[r2SCAN+rVV10] WMoSe4 [Pm], sheet, 1 layer (remark: doubtful: it includes the strain energy of another functional's geometry): formation energy from the elements = -0.61 eV atom⁻¹
[r2SCAN+rVV10] MoWSSe3 [Pmn2_1], substitutional iron on the molybdenum site, 1 out of 4 (remark: doubtful: it includes the strain energy of another functional's geometry): substitution energy E_sub = 2.73 eV
[PET-MAD-S 1.6 (machine-learned potential)] SnIn3 [Fm-3m]: formation energy from the elements = 0.07 eV atom⁻¹
[vdW-DF-cx] IrRuBr6 [P-31m], neutral iridium self-interstitial, 24 atoms per supercell (remark: doubtful): electronic DOS in a window of about ±0.4 eV centered on the Fermi energy = 0.456 states/eV per atom
[MACE-MPA-0 (machine-learned potential)] PtIrGeSi [Pmn2_1], (010)-oriented surface, film thickness 11.0 Å: γ_surf = 1.42 J m⁻²
[PET-MAD-S 1.6 (machine-learned potential)] SrSnSe2 [R-3m], (11-20) surface, 4.4 Å film: γ_surf = 0.34 J m⁻²
[DFT (PBEsol)] SnSi2Ge3 [P3m1], substitutional aluminum on the tin site (site 1 of 2), 1 out of 8 (remark: doubtful): total magnetic moment per cell = 0.029 μ_B, maximum atom-resolved spin moment = 0.001 μ_B
[DFT (PBE)] BiK6SbS8 [Cm], substitutional strontium on the potassium site (site 1 of 4), 8.33% Sr-doped: unit-cell parameter a = 11.44 Å, lattice constant b = 10.98 Å, c = 7.750 Å, mean dopant–neighbour distance over the 13 closest atoms = 3.616 Å, relative change in mean atomic volume = -1.955 %
[DFT (PBEsol)] Sn2Au7Rb2Cs2 [R3m]: formation energy from the elements = -0.31 eV atom⁻¹
[EAM (force field)] ordered W0.2Mo0.8 [Fmmm], (010)-oriented surface, film thickness 8.8 Å: γ_surf = 2.24 J m⁻²
[rev-vdW-DF2] HfSeTe [P3m1], sheet, 1 layer: formation energy from the elements = -0.99 eV atom⁻¹
[DFT (PBEsol)] HfZrO4 [P21/m], neutral H interstitial, 24-atom cell: largest displacement of a host atom = 0.502 Å
[DFT (r2SCAN)] β-H2CdO2, freestanding sheet, 2L: theoretical energy band gap = 2.61 eV; vs experimental value: H2CdO2 (P-3m1): band gap = 4.45 eV (nanostructure, 40 nm, optical absorption)
[PET-MAD-S 1.6 (machine-learned potential)] strontium monosilicide [Cmcm], (100)-oriented surface, film thickness 4.7 Å: γ_surf = 0.89 J m⁻²
[rSCAN] lead fluoride [Fm-3m], (111)-oriented surface, film thickness 6.9 Å: theoretical minimum direct band gap = 5.072 eV; vs experimental value: bulk PbF2 (Fm-3m): band gap = 5.84 eV (298 K, reflectance)
[DFT (PBE)] PtK2S2 [C2/m], substitutional gallium on the platinum site, 1 out of 7 (remark: doubtful: it includes the strain energy of another functional's geometry): substitution energy E_sub = 1.09 eV
[DFT-LDA] CuMgClBr3 [Cm], freestanding sheet, 2L (remark: doubtful): work function Φ = 6.71 eV
[revPBE] Sn2GaPt9 [P-3m1]: theoretical energy band gap = 0.00 eV
[PBE+D3] LiZn [Pm-3m], (110) surface, 8.6 Å film: electronic DOS in a window of about ±0.2 eV centered on the Fermi energy = 0.448 states/eV per atom
[DFT (PBE)] Sn2CdTe3 [P-3m1], (10-10)-oriented surface, film thickness 11.6 Å: mean NN distance = 2.979 Å, separation of the film's two opposite outermost atomic planes = 10.28 Å, shortest interatomic contact = 2.854 Å
[DFT (PBE)] MoW2S6 [Cm], freestanding sheet, 2L (remark: doubtful): electron affinity (EA) = 3.97 eV
[DFT (r2SCAN)] Ga3InAl2N3P3 [P31m], neutral gallium-on-aluminum antisite defect, 36 atoms per supercell: mean outward relaxation of the nearest neighbours around the defect = 0.059 Å, largest displacement of a host atom = 0.062 Å
[DFT (PBE)] InAlO3 [R3c]: theoretical energy band gap = 2.67 eV
[PET-MAD-S 1.6+D3(BJ) (machine-learned potential)] Ga3In3Se4Te2 [Cm]: lowest q = 0 optical phonon frequency ν_opt (minus sign if imaginary) = 40.61 cm^-1
[DFT (r2SCAN)] In3SbP2 [I-4m2]: bulk elastic modulus = 58 GPa
[PBE+D3] Sb2Se2Te [R-3m], freestanding sheet, 2L: effective mass of electrons = 0.10 m_e
[DFT-LDA] CuAg [P4/nmm], (001)-oriented surface, film thickness 14.3 Å: work function Φ = 4.80 eV
[PBE+D3] rubidium fluoride, thin (001)-oriented layer, around 11 Å in thickness: ionization potential = 5.53 eV
[PET-OMat-S (machine-learned potential)] RuCoAl2 [P4/mmm]: V/N = 12.7 Å³/atom
[PW91] GeSiO4 [P21/c], (010) surface, 8.7 Å film: electron affinity (EA) = 5.55 eV
[PBE+D3(BJ)] BiSbSeTe2 [P1], neutral missing bismuth atom (next to 2 Se and 4 Te), 30-atom cell, chemical potentials of the pure elements (remark: doubtful): formation enthalpy = 2.22 eV
[PET-OMAD-S (machine-learned potential)] W4Mo3 [I4/mmm]: elastic stiffness constant C44 = 102.9 GPa, Poisson's ratio (Voigt–Reuss–Hill average) = 0.328, vL (polycrystal) = 5.229 km/s, transverse elastic wave velocity in the polycrystal = 2.645 km/s, Debye temperature from elastic constants = 353.8 K